tetragonal NaScN₂I₂ [#127]; optB88-vdW; V/N: 29.5 Å3/atom
empressite (AgTe), ε_biax = -1.2% in the (001) plane; PET-OMAD-S+D3(BJ) (machine-learned potential) (remark: doubtful: it relaxed to a cell whose proportions differ from the given one's by over 8%); V/N: 22.9 Å3/atom [experiment: unstrained AgTe (Pnma): volume = 25.74 Å³/atom (diffraction)]
hexagonal NbW₃S₈ [#187], at p = 1 GPa; PBE+D3(BJ); V/N: 17.4 Å3/atom
rhombohedral ZrNbC₂ [#166]; PBE; V/N: 12.1 Å3/atom
trigonal Co₃Pd₅Ni₂ [#156], at p = 5 GPa; EAM (force field); V/N: 12.8 Å3/atom
In2GaScN4 [I-4]; PBEsol; V/N: 14.1 Å3/atom
monoclinic ordered Sn₀.₂₅Ge₀.₂₅Si₀.₅O₂ [#5]; PW91; V/N: 15.0 Å3/atom
tetragonal ZnBi₂O₆ [#136], ε_biax = +1% in the (001) plane; PBE; V/N: 13.6 Å3/atom
α-LiAlO₂ [#166]; PBEsol; V/N: 8.0 Å3/atom [experiment: LiAlO2 (P41212): volume = 10.43 Å³/atom (345 K, diffraction)]
cubic NiTa₂ [#225]; PBEsol; V/N: 16.9 Å3/atom [experiment: NiTa2 (I4/mcm): volume = 15.55 Å³/atom (diffraction)]
tetragonal BaYCuCoO₅ [#99], ε_[100] = +3%, uniaxial; PBEsol; V/N: 12.1 Å3/atom
rhombohedral AgGaSeTe [#160]; PBE+D3(BJ); V/N: 24.8 Å3/atom
monoclinic GaSe [#12]; LDA (remark: doubtful: it relaxed to a cell whose proportions differ from the given one's by over 8%); V/N: 23.3 Å3/atom [experiment: GaSe (P63/mmc): volume = 24.13 Å³/atom (diffraction)]
14H-SiC, ε_biax = +1.5% in the (101̄0) plane; GFN1-xTB (tight binding); V/N: 11.5 Å3/atom [experiment: unstrained SiC (P3m1): volume = 10.35 Å³/atom (diffraction)]
rhombohedral Ta₂NbN₃ [#155]; SevenNet-l3i5 (machine-learned potential); V/N: 11.0 Å3/atom
Cd7S5Se2 [R3m], -3% biaxial strain in the (0001) plane; Stillinger-Weber (force field); V/N: 24.5 Å3/atom